{"compound": "zinc-blende CdTe", "space_group": "F-43m", "method": "PET-MAD-S 1.6 (machine-learned potential)", "remark": "without LO-TO splitting", "ω_max(Γ) [cm⁻¹]": 132, "measured": "highest zone-centre phonon = 141 cm⁻¹ (Raman scattering)"}
{"compound": "WIr2Cu", "space_group": "P4/mmm", "method": "LDA", "density of states within about 0.2 eV of the Fermi energy [states/eV per atom]": 0.787, "average electron speed at the Fermi level [10⁵ m/s]": 5.307}
{"compound": "half-Heusler LiInSn", "method": "PET-OMAD-S (machine-learned potential)", "volume [Å³/atom]": 24.8, "measured": "volume = 24.80 Å³/atom (diffraction)"}
{"compound": "Ta", "space_group": "Im-3m", "system": "+1% biaxial strain in the (001) plane", "method": "PBEsol", "density of states within about 0.2 eV of the Fermi energy [states/eV per atom]": 1.321, "average electron speed at the Fermi level [10⁵ m/s]": 6.058, "polarization-averaged intraband plasma energy [eV]": 9.004, "intraband plasma energy for polarisation parallel to the basal plane [eV]": 8.919, "unscreened plasma frequency along c [eV]": 9.171, "direction-averaged ρλ [10⁻¹⁶ Ω m²]": 4.163, "measured": "unstrained Ta (Im-3m): plasma energy = 6.2 eV, plasma energy = 7.2 eV (295 K, Drude fit)"}
{"compound": "HfScN₂", "space_group": "P4/mmm, no. 123", "system": "1 + 1 superlattice", "method": "r2SCAN", "density of states within about 0.4 eV of the Fermi energy [states/eV per atom]": 0.204}
{"compound": "TiNbRu₂", "space_group": "P4/mmm, no. 123", "method": "SevenNet-l3i5 (machine-learned potential)", "lowest q = 0 optical phonon frequency ν_opt (minus sign if imaginary) [cm⁻¹]": -65.90}
{"compound": "fcc Ir", "space_group": "Fm3̄m, no. 225", "method": "r2SCAN", "electron mean free path λ (300 K) [nm]": 8.513}
{"compound": "beta-NaN₃", "system": "at 5 GPa", "method": "PBEsol+D3(BJ)", "conduction-band effective mass [m_e]": 1.35}
{"compound": "LiF", "space_group": "Fm3̄m, no. 225", "system": "-1% biaxial strain in the (111) plane", "method": "PBEsol", "strain-induced change in total energy [meV/atom]": 1.347, "mean in-plane normal stress in the tension-positive convention [GPa]": -1.839}
{"compound": "zinc blende BeS", "space_group": "F4̄3m, no. 216", "system": "+1% uniaxial strain along [110]", "method": "PBEsol", "longitudinal wave speed cL in a polycrystal [km s⁻¹]": 8.742, "vt (polycrystal) [km s⁻¹]": 5.239, "θD from the mean sound velocity [K]": 712.2}
{"compound": "AlB2-type YB₂", "system": "+2% uniaxial strain along [11-20]", "method": "LDA", "density of states within about 0.2 eV of the Fermi energy [states/eV per atom]": 0.332, "average electron speed at the Fermi level [10⁵ m/s]": 5.885, "strain-induced change in total energy [meV/atom]": 5.196, "uniaxial tensile stress (negative in compression) [GPa]": 7.051}
{"compound": "wurtzite ZnO", "space_group": "P6₃mc, no. 186", "system": "-1.6% biaxial strain in the (0001) plane", "method": "PBEsol", "computed band gap [eV]": 0.70, "measured": "unstrained ZnO (P63mc): band gap = 3.2 eV (bulk)"}
{"compound": "SiGe", "space_group": "P6̄m2, no. 187", "system": "-1.2% biaxial strain in the (10-10) plane", "method": "WC", "strain-induced change in total energy [meV/atom]": 3.773, "mean in-plane normal stress in the tension-positive convention [GPa]": -2.370}
{"compound": "Mg₂Si", "space_group": "Fm3̄m, no. 225", "system": "+3% uniaxial strain along [111]", "method": "PBEsol", "volume [Å³/atom]": 21.5, "measured": "unstrained Mg2Si (Fm-3m): volume = 21.22 Å³/atom (diffraction)"}
{"compound": "Ba₂N", "space_group": "R3̄m, no. 166", "system": "+1% biaxial strain in the (0001) plane", "method": "SevenNet-l3i5 (machine-learned potential)", "strain-induced change in total energy [meV/atom]": 1.316, "mean in-plane normal stress in the tension-positive convention [GPa]": 0.578}
{"compound": "C", "space_group": "R-3m", "system": "-2% biaxial strain in the (0001) plane", "method": "r2SCAN+rVV10", "strain-induced change in total energy [meV/atom]": 30.01, "mean in-plane normal stress in the tension-positive convention [GPa]": -27.77}
{"compound": "SnSiO4", "space_group": "I-4", "system": "-3.6% uniaxial strain along [001], other dimensions held", "method": "GLLB-SC", "conduction-band effective mass [m_e]": 0.66}
{"compound": "BN", "space_group": "F-43m", "system": "+3% biaxial strain in the (110) plane", "method": "PBEsol", "lowest q = 0 optical phonon frequency ν_opt (minus sign if imaginary) [cm⁻¹]": 932.7, "mean phonon thermal conductivity κph at a temperature of 300 K [W/m·K]": 605.1, "orientation-averaged phonon thermal conductivity at room temperature for isotopically pure material [W/m·K]": 1258, "measured": "unstrained BN (cubic, F-43m): thermal conductivity = 6 W/(cm K) (polycrystal)"}
{"compound": "lonsdaleite Si", "system": "+2.25% shear strain between [1-100] and [11-20]", "method": "HSE06@PBE", "computed direct band gap [eV]": 1.558, "measured": "unstrained Si (phase not stated): smallest direct gap = 3.4 eV (4.2 K, at the Γ point)"}
{"compound": "GaAlPSb", "space_group": "P3m1, no. 156", "method": "LAK", "remark": "doubtful: it includes the strain energy of another functional's geometry", "E_f [eV per atom]": -0.36}
{"compound": "zinc blende ZnSe", "system": "+1.5% biaxial strain in the (001) plane", "method": "PBE", "volume [Å³/atom]": 23.8, "measured": "unstrained ZnSe (F-43m): volume = 22.55 Å³/atom (diffraction)"}
{"compound": "L12 MgAg₃", "system": "-2.4% biaxial strain in the (001) plane, other dimensions held", "method": "PET-OMat-S (machine-learned potential)", "strain-induced change in total energy [meV/atom]": 11.50, "mean in-plane normal stress in the tension-positive convention [GPa]": -4.495}
{"compound": "AlBN₂", "space_group": "R3m, no. 160", "system": "+1.6% biaxial strain in the (0001) plane", "method": "r2SCAN", "computed direct band gap [eV]": 4.568}
{"compound": "cubic BAs", "system": "at 6 GPa", "method": "r2SCAN", "hole conductivity effective mass (directional harmonic mean) [m_e]": 0.220}